When L11 PtCu (R-3m) is calculated with MEAM (force field), the average volume per atom is 13.8 Å³ per atom.
As measured, Ga2Se3 (Cc) has a volume of 24.56 Å³/atom (diffraction). When monoclinic Ga2Se3 is calculated with MACE-MPA-0 (machine-learned potential), the average volume per atom is 26.2 Å³ per atom.
When orthorhombic Sc2AlN3 (Immm) is calculated with PBE, the average volume per atom is 10.6 Å³ per atom.
We ran PBE on hexagonal NiHI (P63/mmc) and found that its average volume per atom is 18.1 Å³ per atom.
We ran PBE on Ga5AlP6 (Cm) and found that its average volume per atom is 20.9 Å³ per atom.
We ran PBE on Al3As2Sb (Imm2) and found that its average volume per atom is 25.6 Å³ per atom.
We ran PBEsol on trigonal Cd2HgS2Te (P3m1) and found that its average volume per atom is 27.7 Å³ per atom.
Measurements on Li2Sn5 (P4/mbm) find a volume of 23.56 Å³/atom (diffraction). When tetragonal Li2Sn5 (P4/mbm) is calculated with PET-OMat-S (machine-learned potential), the average volume per atom is 24.0 Å³ per atom.
We ran LDA on Cd2ZnSTe2 (Imm2) and found that its average volume per atom is 27.8 Å³ per atom.
When orthorhombic ordered TaAs0.5P0.5 (Imm2) is calculated with PBE, the average volume per atom is 16.8 Å³ per atom.
We ran SevenNet-0+D3(BJ) (machine-learned potential) on rhombohedral ordered GaAl0.5In0.5O3 (R3) and found that its average volume per atom is 10.2 Å³ per atom.
When monoclinic InGaScAlO6 (Cm) is calculated with PBE, the average volume per atom is 12.2 Å³ per atom.
Experimentally, Cu2O (Pn-3m) has a volume of 12.97 Å³/atom (diffraction). When Cu2O (Pn-3m) is calculated with PBEsol, the average volume per atom is 12.6 Å³ per atom.
We ran SevenNet-l3i5 (machine-learned potential) on rhombohedral La3Pd2 (R-3) and found that its average volume per atom is 28.3 Å³ per atom.
Experiment gives Ta (Im-3m) a volume of 18.06 Å³/atom (diffraction). We ran PBEsol on bcc Ta and found that its average volume per atom is 17.7 Å³ per atom.
When hexagonal BaMg4Y (P-6m2) is calculated with WC, the average volume per atom is 28.3 Å³ per atom.
In experiments on WN (P-6m2), the volume is 10.23 Å³/atom (diffraction). When delta-WN (P-6m2) is calculated with PBE, the average volume per atom is 10.3 Å³ per atom.
When In4S4TeSe (P1) is calculated with SCAN, the average volume per atom is 24.4 Å³ per atom.
When monoclinic ZnCd2Ga2GeO8 (Cm) is calculated with PBE, the average volume per atom is 12.2 Å³ per atom.
When orthorhombic ordered MgS0.5Te0.5 (Pmn21) is calculated with PET-MAD-S 1.6 (machine-learned potential), the average volume per atom is 27.6 Å³ per atom.
When rhombohedral ScGaO3 (R3c) is calculated with SevenNet-0 (machine-learned potential), the average volume per atom is 11.0 Å³ per atom.
When triclinic ordered Si1.5Ge0.5N2O (P1) is calculated with LDA, the average volume per atom is 12.0 Å³ per atom.
Measurements on ScAg (Pm-3m) find a volume of 19.86 Å³/atom (diffraction). When B2 ScAg (Pm-3m) is calculated with PET-OMat-S (machine-learned potential), the average volume per atom is 20.3 Å³ per atom.
Measurements on InS (Pnnm) find a volume of 23.29 Å³/atom (diffraction). When hexagonal InS (P63/mmc) is calculated with PET-MAD-S 1.6+D3(BJ) (machine-learned potential), the average volume per atom is 26.4 Å³ per atom.
Measurements on RhF3 (R-3c) find a volume of 11.64 Å³/atom (diffraction). When rhombohedral RhF3 (R-3c) is calculated with PET-MAD-S 1.6 (machine-learned potential), the average volume per atom is 11.7 Å³ per atom.
When orthorhombic PtCuO2 (Pmna) is calculated with MACE-MPA-0 (machine-learned potential), the average volume per atom is 12.0 Å³ per atom.
We ran PET-OMAD-S (machine-learned potential) on monoclinic Y3In2Al3N8 (Cm) and found that its average volume per atom is 11.7 Å³ per atom.
In the lab, PdCu (Pm-3m) shows a volume of 13.34 Å³/atom (diffraction). We ran EAM (force field) on B2 PdCu and found that its average volume per atom is 13.7 Å³ per atom.
We ran PET-OMat-S+D3(BJ) (machine-learned potential) on tetragonal Bi2OS2 (P4/nmm) and found that its average volume per atom is 21.6 Å³ per atom.
Experimentally, SrCd2Sb2 (P-3m1) has a volume of 30.04 Å³/atom (diffraction). When trigonal SrCd2Sb2 (P-3m1) is calculated with PBE, the average volume per atom is 31.4 Å³ per atom.
When tetragonal ordered AlSb0.5P0.5 (P-4m2) is calculated with PBE+D3(BJ), the average volume per atom is 24.4 Å³ per atom.
Measurements on SiO2 (C2/c) find a volume of 12.67 Å³/atom (298 K, diffraction). We ran non-SCC DFTB (tight binding) on moganite (SiO2) (C2/c) and found that its average volume per atom is 12.5 Å³ per atom.